Q: What does Stillinger-Weber (force field) give for the mercury zinc telluride HgZnTe2 (I-42d, tetragonal) (at 1.5 GPa) (remark: without LO-TO splitting)?
A: The top zone-centre optical mode is 271 cm⁻¹.

Q: What does r2SCAN meta-GGA give for Cs2Li2Cd2Se3S (C2, monoclinic)?
A: The cell volume per atom is 28 Å3/atom.

Task: estimate the DFT-LDA result for LaMoN3 (Pmc21) (remark: doubtful: it includes the strain energy of another functional's geometry).
Answer: formation enthalpy -1.2 eV/atom

Task: estimate the r2SCAN meta-GGA result for K2CdGeS4 (C2, monoclinic).
Answer: hole effective mass (harmonic mean over directions) 1.053 m₀

Q: What does DFT (PBEsol) give for KZn2BS3Cl2 (R32, rhombohedral) (remark: without LO-TO splitting)?
A: The top zone-centre optical mode is 860 cm⁻¹.

Q: What does r2SCAN meta-GGA give for K2ThSnSeS3 (Pm, monoclinic)?
A: The average bond length from Se to its 6 closest atoms is 3.116 angstrom and the average bond length from S to its 6 closest atoms is 3.076 angstrom.

Q: What does MS2 give for the Ni-Au-Sn compound NiAu2Sn2 (P-6m2, hexagonal) (remark: doubtful: it includes the strain energy of another functional's geometry)?
A: The formation enthalpy is -0.2 eV/atom.

Task: estimate the DFT-LDA result for NbWRu6Si4 (I4/mmm) (at 6 GPa).
Answer: average DOS within approximately ±0.4 eV of the Fermi level 0.489 states/eV per atom

Q: What does rev-vdW-DF2 give for the magnesium boride MgB (R-3m, rhombohedral)?
A: The cell volume per atom is 13 Å3/atom.

Task: estimate the WC result for the calcium palladium antimonide CaPd2Sb (R-3m, rhombohedral) (in the unit cell of SrPd2Sb).
Answer: average DOS within approximately ±0.2 eV of the Fermi level 0.438 states/eV per atom and average Fermi velocity 6.233 10⁵ m/s

Task: estimate the r2SCAN meta-GGA result for B2PAs (P-4m2) (+1.5% shear strain between [100] and [001]).
Answer: minimum optical phonon frequency ω_min at the Γ point (imaginary modes negative) 261.0 cm⁻¹, average κL at 300 K 404.4 W m⁻¹ K⁻¹, κ_lat ⊥ c at 300 K 436.8 W m⁻¹ K⁻¹, κL along the c axis at 300 K 339.5 W m⁻¹ K⁻¹ and mean phonon thermal conductivity κph at 300 K, excluding phonon-isotope scattering 431.6 W m⁻¹ K⁻¹

Q: What does vdW-DF-C09 give for LaCuIn (P63/mmc)?
A: The formation enthalpy is -0.3 eV/atom.

Q: What does r2SCAN meta-GGA give for the Pt-Cu-In compound Pt2CuIn (Cmmm, orthorhombic)?
A: The formation enthalpy is -0.4 eV/atom.

Q: What does HSE12s give for the Ti-Pt compound TiPt3 (I4/mmm, tetragonal) (in the unit cell of TiAl3)?
A: The average DOS within approximately ±0.2 eV of the Fermi level is 0.380 states/eV per atom and the average Fermi velocity is 5.698 10⁵ m/s.

Task: estimate the SevenNet-0 (machine-learned potential) result for the magnesium tin bromide MgSnBr6 (R-3, rhombohedral) (under biaxial strain of -1.5% in the (0001) plane).
Answer: cell volume per atom 30 Å3/atom

Q: What does DSH give for the magnesium cadmium oxide MgCdO2 (R3m, rhombohedral)?
A: The theoretical electronic band gap is 3.0 eV.

Q: What does PBEsol+SOC give for the calcium vanadium zinc fluoride CaVZnF6 (P312, trigonal)?
A: The highest spin magnetic moment among all atomic sites is 2.661 μB and the largest orbital moment magnitude on any atom is 0.042 μB.

Task: estimate the MACE-MPA-0 (machine-learned potential) result for the barium copper nickel germanide Ba2CuNiGe6 (Amm2, orthorhombic) (remark: without LO-TO splitting).
Answer: top zone-centre optical mode 193 cm⁻¹

Task: estimate the DFT (PBEsol) result for In3GaAl2P4As2 (Cm, monoclinic) (remark: doubtful).
Answer: mean electronic dielectric constant ε∞ 10.88 and orientationally averaged refractive index in the long-wavelength limit 3.298

Q: What does revTPSS give for the Ir-Ru compound IrRu (Pmma, orthorhombic)?
A: The average DOS within approximately ±0.4 eV of the Fermi level is 0.970 states/eV per atom.

Q: What does HSE06 hybrid DFT give for SnSb2S2Te2 (R3m) (+0.8% uniaxial strain along [1-100])?
A: The theoretical direct band gap is 0.190 eV.

Task: estimate the LDA+SOC result for the barium cobalt fluoride BaCo2F6 (P-31m, trigonal) (uniaxial strain ∥ [11-20]: +2.4%).
Answer: highest spin magnetic moment among all atomic sites 2.639 μB and largest orbital moment magnitude on any atom 0.541 μB

Measurements on LiInS2 (Pna21) find a band gap of 3.56 eV (295 K, optical transmittance).
Task: estimate the PBEsol0 result for lithium indium disulfide (R-3m, rhombohedral).
Answer: theoretical electronic band gap 3.3 eV

Q: What does HISS give for Ga4AlAs3N2 (C2, monoclinic)?
A: The cell volume per atom is 17 Å3/atom.

Task: estimate the rigid-ion Morse (force field) result for Sc4TiO8 (C2/m) (remark: doubtful: it relaxed to a cell whose proportions differ from the given one's by over 8%; without LO-TO splitting).
Answer: top zone-centre optical mode 852 cm⁻¹

Task: estimate the r2SCAN meta-GGA result for K2SiF2Cl4 (C2/m).
Answer: static k value 6

Q: What does SCAN+rVV10 give for Ca2HfZrSbP3 (Pm, monoclinic) (at 1 GPa)?
A: The average DOS within approximately ±0.2 eV of the Fermi level is 0.154 states/eV per atom.

Task: estimate the DFT-LDA result for the lithium magnesium hydride LiMgH3 (R3c, rhombohedral) (shear strain of +1.5% between the [11-20] and [1-100] directions).
Answer: strain-induced change in total energy 0.219 meV per atom and shear stress 0.523 GPa

Task: estimate the HSE06 hybrid DFT result for K4Cu4SeS3 (Imm2, orthorhombic).
Answer: a 4.054 angstrom, unit cell dimension b 19.11 angstrom, lattice parameter c 7.027 angstrom, crystallographic density Dx 3.574 g/cc, mean nearest-neighbor separation 2.651 angstrom and d_min(Cu–first shell) 2.260 angstrom

Task: estimate the DFT-LDA result for the tantalum ruthenium nitride Ta3RuN4 (P-3m1, trigonal).
Answer: cell volume per atom 10 Å3/atom

Task: estimate the HSE06+D3(BJ) result for the hafnium zirconium platinum selenide HfZrPtSe6 (P3m1, trigonal) (shear strain of +3.38% between the [11-20] and [1-100] directions) (remark: doubtful: the gap is so narrow that the bands may be crossed or inverted).
Answer: theoretical electronic band gap 0.1 eV

Q: What does Stillinger-Weber (force field) give for Zn4SSeTe2 (R3m)?
A: The K0 is 86 GPa.